{"formula": "orthorhombic SnTe", "sg": "Pnma", "xc": "BEEF-vdW", "average volume per atom [A^3/atom]": 36, "measured": "SnTe (Fm-3m): volume = 31.45 Å³/atom (diffraction)"}
{"formula": "orthorhombic HfTe5", "sg": "Cmcm", "case": "+1.5% [001] uniaxial strain", "xc": "r²SCAN+D3(BJ)", "average volume per atom [A^3/atom]": 34, "measured": "unstrained HfTe5 (Cmcm): volume = 32.95 Å³/atom (diffraction)"}
{"formula": "Na4Ga3Ge", "sg": "Pmm2", "xc": "SevenNet-0 (machine-learned potential)", "average volume per atom [A^3/atom]": 27}
{"formula": "tetragonal Pd5SnPb", "sg": "P4/mmm", "case": "+0.5% [001] uniaxial strain", "xc": "PET-MAD-S 1.6 (machine-learned potential)", "average volume per atom [A^3/atom]": 18}
{"formula": "rhombohedral LiSc2NbO6", "sg": "R3", "xc": "DFT (PBEsol)", "average volume per atom [A^3/atom]": 11}
{"formula": "rhombohedral Cs3RhF6", "sg": "R-3", "xc": "GAM", "average volume per atom [A^3/atom]": 22}
{"formula": "monoclinic NbSnS4", "sg": "C2/m", "xc": "r²SCAN+D3(BJ)", "average volume per atom [A^3/atom]": 22}
{"formula": "monoclinic Ca2Si3O8", "sg": "C2/m", "case": "biaxial ε∥ = -0.5%, (001) plane", "xc": "DFT (PBEsol)", "average volume per atom [A^3/atom]": 10}
{"formula": "NbRu5NiAl5", "sg": "I-4m2", "xc": "DFT (PBEsol)", "average volume per atom [A^3/atom]": 13}
{"formula": "tetragonal Nb4WMo3", "sg": "I4/mmm", "case": "I4/mmm atomic arrangement with 42% mixed pairs", "xc": "r2SCAN meta-GGA", "average volume per atom [A^3/atom]": 17}
{"formula": "triclinic Cd2As2O7", "sg": "P-1", "xc": "r2SCAN meta-GGA", "average volume per atom [A^3/atom]": 14, "measured": "Cd2As2O7 (C2/m): volume = 13.55 Å³/atom (293 K, diffraction)"}
{"formula": "orthorhombic PbSiC2", "sg": "Pmm2", "xc": "r²SCAN+rVV10", "average volume per atom [A^3/atom]": 16}
{"formula": "rhombohedral Hf2V2C3N", "sg": "R-3m", "xc": "r²SCAN+SOC", "average volume per atom [A^3/atom]": 11}
{"formula": "PdAu", "sg": "Pm-3m", "xc": "EAM (force field)", "average volume per atom [A^3/atom]": 16}
{"formula": "CaCu2SiTe3S", "sg": "Pc", "xc": "r2SCAN meta-GGA", "average volume per atom [A^3/atom]": 27}
{"formula": "In3Al2P4As", "sg": "Imm2", "xc": "r2SCAN meta-GGA", "average volume per atom [A^3/atom]": 24}
{"formula": "triclinic Pt8SeS7", "sg": "P1", "case": "-0.8% [010] uniaxial strain", "xc": "r2SCAN meta-GGA", "average volume per atom [A^3/atom]": 17}
{"formula": "trigonal PtTl2F6", "sg": "P-3m1", "case": "+3% [1-100] uniaxial strain", "xc": "DFT (PBEsol)", "average volume per atom [A^3/atom]": 16}
{"formula": "FeIrPt6", "sg": "I4/mmm", "case": "-1% biaxial strain in the (001) plane", "xc": "PET-OMat-S (machine-learned potential)", "average volume per atom [A^3/atom]": 15}
{"formula": "monoclinic GaAl3As2P2", "sg": "Pm", "xc": "r2SCAN meta-GGA", "average volume per atom [A^3/atom]": 22}
{"formula": "orthorhombic TaCo", "sg": "Pnma", "xc": "HSE06 hybrid DFT", "average volume per atom [A^3/atom]": 14}
{"formula": "orthorhombic SnH3Cl", "sg": "Cmc21", "case": "under an applied pressure of 1 GPa", "xc": "HSE06+D3", "average volume per atom [A^3/atom]": 17}
{"formula": "trigonal ZrMoSe2Te2", "sg": "P-3m1", "xc": "r²SCAN+rVV10", "average volume per atom [A^3/atom]": 25}
{"formula": "cubic Na2Se", "sg": "Pn-3m", "xc": "r2SCAN meta-GGA", "average volume per atom [A^3/atom]": 41, "measured": "Na2Se (Fm-3m): volume = 26.31 Å³/atom (diffraction)"}